First-principles data

At the PBE level, the (111) surface of fluorite-type CoSi2 in Fm-3m (18.6 Å film) shows a γ_surf of 1.45 J/m^2. At the SevenNet-l3i5 (machine-learned potential) level, a neutral interstitial nitrogen atom (N_i) in trigonal nickel sulfide (NiS) in P-3m1 (36-site supercell, μ_Ni at the Ni-rich limit) shows an E_f of 1.62 eV. At the MACE-MPA-0 (machine-learned potential) level, the (11-20) rhombohedral CdPbSTe surface in R3m (6.3 Å slab) shows a γ_surf of 0.16 J/m^2. At the rSCAN level, a neutral vacant tellurium site (Va_Te) (site 1 of 6) in a sheet of Bi3SbTe6 (20-atom cell, μi = μi(pure element)) (remark: doubtful: it includes the strain energy of another functional's geometry) shows an E_f of 1.55 eV. At the PET-OMAD-S (machine-learned potential) level, the (001) surface of Pt3Au in C2/c (9.1 Å film) shows a γ_surf of 1.47 J/m^2. According to HSE06, cubic hafnium tin carbide (Hf3SnC4) in P-43m has a calculated VBM–CBM gap of 1.50 eV. At the PBEsol level, the (001) facet of tetragonal lead tungsten sulfide (PbWS4) in I4_1/a (7.8 Å slab) shows a γ_surf of 0.12 J/m^2. At the AM05 level, a neutral vacant sodium site (Va_Na) in sodium chloride (NaCl) (32-site supercell, μ_Na at the Na-rich limit) (remark: doubtful: it includes the strain energy of another functional's geometry) shows an E_f of 4.91 eV. According to PBE, hexagonal zirconium ruthenium vanadium silicide (Zr3Ru3V2Si) in P-6 has a DOS within ~0.4 eV of EF of 0.943 states/eV per atom. At the PBE level, a sheet of Mo2Se3Te shows an orientationally averaged effective hole mass (harmonic average) of 0.657 m_0. According to TPSS, monoclinic PdSeS in P2_1/c has a calculated VBM–CBM gap of 0.00 eV. Measurements on PdSeS (alloy, Pbca) find a band gap of 0.65 eV. According to AM05, selenium at the bromine position (Se_Br) in monoclinic CdSbS2Br in C2/m (with 25% selenium) has a net μ_spin per cell of 1 μ_B and a largest single-site spin moment (m_max) of 0.742 μ_B. According to PBE, the (110) facet of tetragonal tantalum telluride (TaTe4) in P4/mcc (9.4 Å slab) has an average nearest-neighbor distance ⟨dNN⟩ of 2.855 Å, a distance between the top and bottom atomic planes of the slab of 8.458 Å and a minimum nearest-neighbour distance of 2.828 Å. At the PBE+D3(BJ) level, the (11-20) surface of Ga2AuBi3 in P6/mmm (5.4 Å film) shows an electron work function of 4.01 eV. According to PBEsol, the (010) facet of monoclinic tantalum niobium oxide (TaNbO5) in P2_1/m (7.7 Å slab) has a γ_surf of 0.68 J/m^2. According to r²SCAN, indium at the cadmium position (In_Cd) in a sheet of cadmium bromide (CdBr2) (on 1 of 12 sublattice sites) has a substitutional energy of 1.06 eV.